Calculated properties

| formula | space group | system | functional | remark | result | lab value |
|---|---|---|---|---|---|---|
| RbH2PO3S | Cm | constrained to the KH2PO3S lattice | PBEsol+D3(BJ) | - | calculated band gap 4.70 eV | - |
| beta-cristobalite SiO2 | I-42d | - | PBEsol+D3 | - | calculated band gap 5.84 eV | SiO2 (amorphous, fused silica): band gap 9.0 eV (298 K) |
| SrLiZn2Ga | Imm2 | - | PET-MAD-S 1.6 (machine-learned potential) | - | volume 21.1 Å³/atom | - |
| Al5N2As3 | I-4m2 | on the lattice of Ga5N2As3 | PBEsol0 | - | calculated smallest direct gap 2.482 eV | - |
| SrCaSn2Te3S | Pm | - | HSE06 hybrid DFT | - | volume 32.8 Å³/atom | - |
| RuRh3Sn8 | P422 | - | SevenNet-0 (machine-learned potential) | - | shear modulus (Hill average) 20.60 GPa; Young's modulus (Hill average) 57.98 GPa; highest zone-centre vibration of the computed cell 180.2 cm⁻¹; energy of mixing from RuSn2 and RhSn2 in the I4/mcm structure -0.875 meV/atom; Poisson's ratio (Hill average) 0.407; longitudinal speed of sound in a polycrystal 3.772 km/s | - |
| In5AlP4As2 | P3m1 | +1.6% (0001) biaxial strain | GFN1-xTB (tight binding) | - | lowest optical phonon at the zone centre (negative if imaginary) 24.18 cm⁻¹ | - |
| Rh2PdAl | P4/mmm | - | r2SCAN meta-GGA | - | density 10.12 g/cm³; mean distance to the nearest neighbour 2.673 Å; lattice constant a 3.907 Å; lattice constant c 3.649 Å; mean distance from the Pd site to its 8 nearest neighbours 2.673 Å | - |
| SbSO | I4/mmm | +1% [110] uniaxial strain | DFT (PBEsol) | - | lowest optical phonon at the zone centre (negative if imaginary) -56.20 cm⁻¹ | - |
| Sr2InBiO6 | C2/m | - | DFT (PBEsol) | doubtful | mean electronic relative permittivity 5.520; long-wavelength refractive index (mean over directions) 2.350 | - |
| PdNi4 | I4/m | - | PET-OMat-S (machine-learned potential) | - | highest zone-centre vibration of the computed cell 265.6 cm⁻¹ | - |
| MgSnTe2 | R-3m | P = 2 GPa | SOGGA | - | density of states within about 0.2 eV of the Fermi level 0.044 states/eV per atom | - |
| BaSc3Al8 | P3m1 | - | DFT-LDA | - | density of states within about 0.4 eV of the Fermi level 0.610 states/eV per atom | - |
| Pd3In | Pmmn | - | r²SCAN-L | - | density of states within about 0.2 eV of the Fermi level 0.377 states/eV per atom | - |
| ordered Sn0.5Ge0.5As | I-42d | - | HSE06 hybrid DFT | - | volume 25.2 Å³/atom | - |
| LiSe5S3 | P1 | - | rVV10 | - | volume 24.4 Å³/atom | - |
| TaPt2Al | P4/mmm | - | DFT (PBEsol) | - | density of states within about 0.2 eV of the Fermi level 0.645 states/eV per atom; mean Fermi velocity 4.552 10⁵ m/s; shear modulus (Hill average) 70.40 GPa; Young's modulus (Hill average) 191.9 GPa; elastic constant C11 293.2 GPa; elastic constant C12 182.6 GPa | - |
| PbCaF4 | P4/mmm | - | r2SCAN meta-GGA | - | density 5.827 g/cm³; mean distance to the nearest neighbour 2.423 Å; lattice constant a 3.993 Å; lattice constant c 5.777 Å; mean distance from the Pb site to its 8 nearest neighbours 2.530 Å | - |
| ordered SrS0.8Se0.2 | C2/m | - | DFT-LDA | doubtful: it includes the strain energy of another functional's geometry | formation energy -2.27 eV/atom | - |
| AgHfSb | P4/nmm | - | DFT (PBEsol) | - | formation energy -0.21 eV/atom | - |
| TeSe2 | C2 | - | r²SCAN+D3(BJ) | - | density 5.477 g/cm³; β of the conventional cell 91.18 ° | - |
| MnSnF6 | P-1 | - | HSE06 hybrid DFT | not the ground state | calculated band gap 3.95 eV | - |
| HfRh2Zn | Immm | - | PBEsol+DMFT | - | largest lasting moment of a d shell in the paramagnet 0.000 μB; largest instantaneous moment of a d shell 1.155 μB; mass enhancement of the quasiparticles 1.040 | - |
| Cs2KMoBrF5 | I4mm | -1.5% biaxial strain in the (001) plane | r2SCAN meta-GGA | - | net magnetic moment 0.30 μB/atom | - |
| LaOsSi3 | I4mm | -1% biaxial strain in the (001) plane | SCAN | - | volume 17.9 Å³/atom | - |
| MoFe4 | I4/m | - | optPBE-vdW | - | density of states within about 0.2 eV of the Fermi level 0.741 states/eV per atom; spin polarisation near the Fermi level 6.21 %; largest spin moment on one atom 2.194 μB | - |
| LaYTe2N6 | Amm2 | - | PET-OMAD-S (machine-learned potential) | - | formation energy 0.15 eV/atom | - |
| NiPd3Ag | C2/c | - | DFT (PBEsol) | doubtful: it relaxed to a cell whose proportions differ from the given one's by over 8% | volume 14.2 Å³/atom | - |
| Co2NiSi3P6 | C2 | -2.4% (010) biaxial strain | SevenNet-0 (machine-learned potential) | doubtful: it relaxed to a cell whose proportions differ from the given one's by over 8% | volume 16.2 Å³/atom | - |
| ordered ZnS0.2Te0.8 | R3m | - | DFT (PBEsol) | - | bulk modulus 54 GPa | - |
| Ru2N | P63/mmc | - | HSE06 hybrid DFT | - | density of states within about 0.2 eV of the Fermi level 0.714 states/eV per atom | - |
| MgGeN2 | R3m | - | DFT (PBEsol) | - | calculated smallest direct gap 0.221 eV | MgGeN2 (Pna21): band gap 4.28 eV (film, optical transmittance) |